Calculated properties

1. B19 PtTi: DFT (PBEsol) V/N 15 Å³/atom [experimental value: PtTi (Pm-3m): volume 16.26 Å³/atom (diffraction)]
2. rhombohedral Ga2Hf5C3 (R-3m, no. 166), P = 4 GPa: HSE06 hybrid DFT V/N 15 Å³/atom
3. orthorhombic GaSr2Si (Amm2, no. 38): r2SCAN meta-GGA V/N 29 Å³/atom
4. monoclinic Au3Pt (C2/m, no. 12): HSE06 hybrid DFT V/N 17 Å³/atom
5. orthorhombic In2Ag3La (Cmmm, no. 65): HISS+SOC V/N 23 Å³/atom
6. trigonal In4N3Sb (P3m1, no. 156): HSE06 hybrid DFT V/N 20 Å³/atom
7. rhombohedral Ga3AlInCuO8 (R3m, no. 160): MACE-MPA-0 (machine-learned potential) V/N 11 Å³/atom
8. Cs3SeO4F (P-43m): HSE06 hybrid DFT V/N 25 Å³/atom
9. TaV3WRu (Imm2): DFT (PBEsol) V/N 14 Å³/atom
10. Ag2CdS4 (I41/a): DFT-LDA V/N 19 Å³/atom
11. Sr2AgGa3 (Pmm2): optB88-vdW (remark: doubtful: it relaxed to a cell whose proportions differ from the given one's by over 8%) V/N 26 Å³/atom
12. ScRhGa5 (P4/mmm): PET-OMat-S (machine-learned potential) V/N 17 Å³/atom